DFT results

[DFT-r2SCAN] tetragonal Sr₄Fe₃CrO₈ [I4/mmm, #139]: enthalpy of formation = -2.31 eV atom⁻¹
[DFT-HSE06] hexagonal NaBC [P-6m2, #187]: calculated band-gap energy = 0.91 eV
[r2SCAN+rVV10] monoclinic ordered BeI₁.₅Br₀.₅ [P2₁, #4]: density = 4.36 g/cm³, energy above the convex hull of competing phases = 24 meV atom⁻¹, cohesive energy of the solid = 3.02 eV atom⁻¹
[r2SCAN+U] B-tantalum pentoxide [C2/c, #15], no spin: average volume per atom = 12.0 Å³ per atom [lab value: Ta2O5 (Pmmm): volume 12.73 Å³/atom (diffraction)]
[DFT-r2SCAN] tetragonal Ag₄MoO₅ [I-4, #82]: calculated minimum vertical gap between the valence and conduction bands = 0.67 eV
[r2SCAN+rVV10] NaOH [R3m]: enthalpy of formation = -1.42 eV atom⁻¹ [lab value: NaOH (rhombic, Cmcm): formation enthalpy -425 kJ/mol (298 K)]
[DFT-r2SCAN] ThCoAl2P [I4mm]: enthalpy of formation = -0.80 eV atom⁻¹
[r2SCAN+rVV10] Al3AsO6 [R-3]: average volume per atom = 10.4 Å³ per atom
[DFT-PBE] hexagonal HfNiGa [P-6m2, #187]: density = 10.69 g/cm³, cohesive energy of the solid = 5.13 eV atom⁻¹, electronic density of states at the Fermi level N(E_F) = 0.64 per eV per atom
[G0W0@r2SCAN (with r2SCAN's spin-orbit coupling added)] tetragonal Ag₂InGaTe₄ [I-4, #82]: calculated E_g^dir (G0W0+SOC) = 0.99 eV, calculated G0W0+SOC direct–fundamental gap difference = 0.00 eV
[DFT-r2SCAN] rhombohedral TlFe(CO₃)₂ [R-3, #148]: magnetization M = 0.00 μB/atom
[DFT-r2SCAN] monoclinic PtTcF₆ [C2/m, #12]: density = 5.73 g/cm³, energy above the convex hull of competing phases = 67 meV atom⁻¹, cohesive energy of the solid = 4.02 eV atom⁻¹
[DFT-HSE06] trigonal LiTlF₄ [P3, #143]: calculated minimum vertical gap between the valence and conduction bands = 4.24 eV
[DFT (LDA)] Y₃Fe₂Al₃O₁₂ garnet, compare: mixture: V_LDA = 10.89 Å³ per atom, LDA-calculated formation enthalpy ΔH_f at 0 K = -3.084 eV atom⁻¹, highest LDA on-site magnetic moment = 3.76 μB
[r2SCAN+rVV10] cubic K₂AgAsBr₆ [Fm-3m, #225]: average volume per atom = 31.0 Å³ per atom
[r2SCAN linear response] LaMn2B2 [I4/mmm], transition: Curie: mean-field T_C from linear-response exchange parameters = 989 K, θ_CW (linear response) = 989 K, linear-response magnon bandwidth W = 388 meV, magnon stiffness (linear response) = 618 meV Å²
[DFT-r2SCAN] TaNb2C3 [P63/mmc]: shear modulus = 197 GPa, E-modulus = 489 GPa
[DFT-r2SCAN] tetragonal LuCo₄B₄ [P4₂/nmc, #137]: bulk modulus B = 241 GPa
[DFT-r2SCAN] monoclinic MgCdV₂O₆ [P2₁/m, #11]: average volume per atom = 12.4 Å³ per atom
[PBEsol+DMFT at 600 K with a fixed double counting, paramagnetic] hexagonal SrNi₅ [P6/mmm, #191], double counting: fixed, kelvin: 600: charge gap of the paramagnetic DMFT solution = 0.0 eV, DMFT quasiparticle mass enhancement m*/m_b = 1.9, Sommerfeld coefficient γ per formula unit from DMFT = 46.4 mJ/(mol K²), largest long-time local moment (z component, paramagnetic DMFT) = 0.3 μB, largest instantaneous local magnetic moment along one axis from DMFT = 1.01 μB
[a learned potential, in random cells that it relaxed and DFT didn't] cubic Pd₂AgSn [Fm-3m, #225], pair: Ag Pd: ordering energy from a machine-learning potential, with cells relaxed by the potential rather than by DFT = 75 meV atom⁻¹
[DFT-r2SCAN] hexagonal Mn₄NiSb₅ [P-6m2, #187]: magnetization M = 1.50 μB/atom
[r2SCAN+U] TlVMoCl6 [P3m1]: density = 3.55 g/cm³, energy above the convex hull of competing phases = 21 meV atom⁻¹
[DFT-r2SCAN] orthorhombic LaRe₂Ru₂Si₂ [Cmmm, #65], no spin: shear modulus = 131 GPa, E-modulus = 317 GPa